DFT results

Task: estimate the r²SCAN, for the best-conducting or the mean polarisation result for La4Ni3O10 (I4/mmm) (remark: above a zero of ε1 at 1.02 eV that is too damped to count).
Answer: energy of the lowest plasmon for the best-conducting or the mean polarisation 11.87 eV

Q: What does DFT (r2SCAN) give for In5Bi2Te (Fmm2)?
A: The net magnetic moment is 0.00 μB per atom.

Task: estimate the r²SCAN, harmonic result for MgZn2N2 (P-3m1).
Answer: lowest optical phonon at Γ (negative if imaginary) by r2SCAN 146 cm⁻¹, highest phonon at Γ without the LO shift by r2SCAN 449 cm⁻¹, lowest phonon among the waves that double the cell (negative if imaginary) by r2SCAN 39 cm⁻¹, most imaginary phonon (negative, or 0 if there is none) by r2SCAN 0 cm⁻¹, top of the phonon spectrum by r2SCAN 617 cm⁻¹ and mean phonon frequency by r2SCAN 300 cm⁻¹

Q: What does DFT (r2SCAN) give for ZrMnIr (Imma)?
A: The bulk modulus is 181 GPa.

Task: estimate the r²SCAN+U, harmonic result for Cu3MgFe2O8 (R-3m).
Answer: lowest phonon among the waves that double the cell (negative if imaginary) by r2SCAN+U -355 cm⁻¹, highest phonon at Γ without the LO shift by r2SCAN+U 661 cm⁻¹, most imaginary phonon (negative, or 0 if there is none) by r2SCAN+U -355 cm⁻¹, lowest optical phonon at Γ (negative if imaginary) by r2SCAN+U -171 cm⁻¹ and top of the phonon spectrum by r2SCAN+U 661 cm⁻¹

In the lab, LiNO3 (R-3c) shows a highest zone-centre phonon of 1385 cm⁻¹ (single crystal, polarized Raman spectroscopy).
Task: estimate the r²SCANh result for LiNO3 (R-3c) (remark: without LO-TO splitting).
Answer: highest zone-center phonon frequency 1443 cm⁻¹

Q: What does r²SCAN+rVV10, for the best-conducting or the mean polarisation give for Zr2CuSb3 (P-4m2) (remark: above a zero of ε1 at 1.25 eV that is too damped to count)?
A: The energy of the lowest plasmon for the best-conducting or the mean polarisation is 16.94 eV.

Task: estimate the DFT (r2SCAN) result for the (110) facet of AgHg2BS4 (Pmn21).
Answer: ionization potential 5.97 eV